Simulation summary

HSE06 run on Hf2S4Se2Zr, vanadium substituting for Zr in a sheet, site fraction 1/4 (remark: doubtful) finished: calculated largest energy gap near the Fermi level = 1.213 eV, calculated HOMO-LUMO gap = 1.213 eV
PBEsol+D3(BJ) run on zinc-blende mercury selenide [F-43m, #216], Li substituting for Hg, 25% Li-doped finished: calculated largest energy gap near the Fermi level = 0.432 eV, calculated HOMO-LUMO gap = 0.000 eV; vs lab value: undoped HgSe (F-43m): band gap 0.0 eV (zero-gap material)
MS-PBEl run on InGaP2 [P-4m2] finished: calculated largest energy gap near the Fermi level = 1.352 eV, calculated HOMO-LUMO gap = 1.352 eV; vs lab value: Ga0.5In0.5P (alloy, F-43m): band gap 1.92 eV (298 K, totally disordered alloy, near 1:1 Ga:In)
LDA run on wolframite-type ScTaO4 [P2/c] finished: calculated largest energy gap near the Fermi level = 4.071 eV, calculated HOMO-LUMO gap = 4.071 eV
HISS run on Pb7S2Se2Te3 [C2/m], neutral Pb-on-S antisite, 42-atom cell finished: calculated largest energy gap near the Fermi level = 0.281 eV, calculated HOMO-LUMO gap = 0.281 eV
HSE06 run on As2CuFe2H2O10 [P-1, #2] (remark: not the ground state; doubtful) finished: calculated largest energy gap near the Fermi level = 3.583 eV, calculated HOMO-LUMO gap = 3.583 eV, largest atomic spin magnetic moment = 4.260 μ_B
HSE06 run on Ba2Li3N4Nb [C2/c, #15], neutral Ba-site vacancy, supercell of 60 atoms finished: calculated largest energy gap near the Fermi level = 2.520 eV, total spin moment per cell = 2 μ_B, largest atomic spin magnetic moment = 0.485 μ_B
r2SCANh run on C3PbSi2 [P3m1, #156] finished: calculated largest energy gap near the Fermi level = 0.831 eV, calculated HOMO-LUMO gap = 0.831 eV
B3LYP run on Ba3Cu2Mg2Sb4 [P-3m1, #164], neutral Ba-site vacancy (9-fold site), supercell of 44 atoms (remark: doubtful: the k-mesh, or the interpolation on it, may be too coarse) finished: calculated largest energy gap near the Fermi level = 0.650 eV
PBEsol run on Mg25Mn2Se27 [R3m], far pair finished: calculated largest energy gap near the Fermi level = 1.830 eV, calculated HOMO-LUMO gap = 1.830 eV
r2SCAN+D3(BJ)+SOC run on Ga3AlP2Sb2 [C2] finished: calculated largest energy gap near the Fermi level = 1.155 eV, calculated HOMO-LUMO gap = 1.155 eV
DD-r2SCANH run on Sc2H2ClBr3 [P3m1] finished: calculated largest energy gap near the Fermi level = 4.449 eV, calculated HOMO-LUMO gap = 4.449 eV
r2SCAN run on Mg3O7Zn4 [Imm2, #44], neutral O-site vacancy (site 3 of 4), supercell of 28 atoms finished: calculated largest energy gap near the Fermi level = 1.839 eV, calculated HOMO-LUMO gap = 1.839 eV
PBEsol run on chalcopyrite silver aluminum selenide [I-42d, #122], Li substituting for Al, site fraction 1/8 finished: calculated largest energy gap near the Fermi level = 1.160 eV, calculated HOMO-LUMO gap = 0.000 eV; vs lab value: undoped AgAlSe2 (I-42d): band gap 2.7 eV (powder, diffuse reflectance)
HSE06 run on ordered Ba0.5Sr0.5Hf0.5Zr0.5O3 [P21, #4] finished: calculated largest energy gap near the Fermi level = 5.289 eV, calculated HOMO-LUMO gap = 5.289 eV
PBEsol run on Na2PtTe2 [Cmc21] finished: calculated largest energy gap near the Fermi level = 0.669 eV, calculated HOMO-LUMO gap = 0.669 eV
DD-r2SCANH run on GeHfNi [F-43m, #216], neutral Ni-site vacancy, supercell of 24 atoms finished: calculated largest energy gap near the Fermi level = 0.374 eV, calculated HOMO-LUMO gap = 0.374 eV
WC run on Zn3V2O8 [Cmce], Fe substituting for V, 1 in 4 (remark: doubtful) finished: calculated largest energy gap near the Fermi level = 0.455 eV; vs lab value: undoped Zn3V2O8 (Cmce): band gap 2.96 eV (powder, UV-vis absorption edge with integrating sphere)
r2SCAN+rVV10 run on LuScHfO5 [Cmc21] finished: calculated largest energy gap near the Fermi level = 5.073 eV, calculated HOMO-LUMO gap = 5.073 eV
HSE06+D3(BJ) run on AsGa3In3P5 [P3m1, #156], neutral P antisite on the Ga site (site 2 of 3), supercell of 36 atoms finished: calculated largest energy gap near the Fermi level = 0.441 eV, calculated HOMO-LUMO gap = 0.441 eV, total spin moment per cell = 0.000 μ_B, largest atomic spin magnetic moment = 0.000 μ_B
PBEsol run on BaLiP [P63/mmc, #194], neutral P-site vacancy, supercell of 24 atoms finished: calculated largest energy gap near the Fermi level = 0.206 eV, calculated HOMO-LUMO gap = 0.000 eV
r2SCANh run on O12RuY7 [P1, #1], closely spaced impurity pair finished: calculated largest energy gap near the Fermi level = 1.912 eV, calculated HOMO-LUMO gap = 1.912 eV, total spin moment per cell = 2 μ_B, largest atomic spin magnetic moment = 0.734 μ_B
AM05 run on NaAlPb2O6 [R3], Li substituting for Na, 1 in 4 finished: calculated largest energy gap near the Fermi level = 0.773 eV, calculated HOMO-LUMO gap = 0.773 eV
HSE06 run on 2H-ScCuO2 [P63/mmc], Ga substituting for Cu, 1 in 8 finished: calculated largest energy gap near the Fermi level = 1.840 eV, calculated HOMO-LUMO gap = 1.840 eV; vs lab value: undoped ScCuO2 (phase not stated): optical gap 3.3 eV